formula; symmetry; theory; V/N [Å³/atom]; experiment
RbAuS; Cmcm; PET-OMAD-S (machine-learned potential); 29.4; volume = 29.63 Å³/atom (diffraction)